Calculated properties

We ran a hybrid's calculation of manganese's light (HSE06 ΔSCF on r2SCAN+U's structure, scaled to measurement) on orthorhombic CdSO₄ (Cmcm, orthorhombic) and found that its energy of Mn²⁺'s emission is 2.44 eV. We ran a hybrid's calculation of manganese's light (HSE06 ΔSCF on r2SCAN+U's structure, scaled to measurement) on Ruddlesden-Popper CdCs₂Cl₄ and found that its energy of Mn²⁺'s emission is 2.08 eV. When defect chalcopyrite CdGa2S4 (I-4) (ion: Mn2+) is calculated with a hybrid's calculation of manganese's light (HSE06 ΔSCF on r2SCAN+U's structure, scaled to measurement), the energy of Mn²⁺'s emission is 2.04 eV. When Ca3Al2Si3O12 (Ia-3d) (ion: Mn2+) is calculated with a hybrid's calculation of manganese's light (HSE06 ΔSCF on r2SCAN+U's structure, scaled to measurement), the energy of Mn²⁺'s emission is 2.13 eV. When K2ZnSi2O6 (C2221) (ion: Mn2+) is calculated with a hybrid's calculation of manganese's light (HSE06 ΔSCF on r2SCAN+U's structure, scaled to measurement), the energy of Mn²⁺'s emission is 2.24 eV. We ran a hybrid's calculation of manganese's light (HSE06 ΔSCF on r2SCAN+U's structure, scaled to measurement) on hardystonite (ZnCa₂Si₂O₇) and found that its energy of Mn²⁺'s emission is 2.37 eV. We ran a hybrid's calculation of manganese's light (HSE06 ΔSCF on r2SCAN+U's structure, scaled to measurement) on monoclinic Al₂MgCl₈ (C2/c, monoclinic) and found that its energy of Mn²⁺'s emission is 2.04 eV. When monoclinic ZnBa₂Cl₆ (Pc, monoclinic) is calculated with a hybrid's calculation of manganese's light (HSE06 ΔSCF on r2SCAN+U's structure, scaled to measurement), the energy of Mn²⁺'s emission is 1.83 eV. We ran a hybrid's calculation of manganese's light (HSE06 ΔSCF on r2SCAN+U's structure, scaled to measurement) on CaZnO2 (R-3m) and found that its energy of Mn²⁺'s emission is 1.67 eV.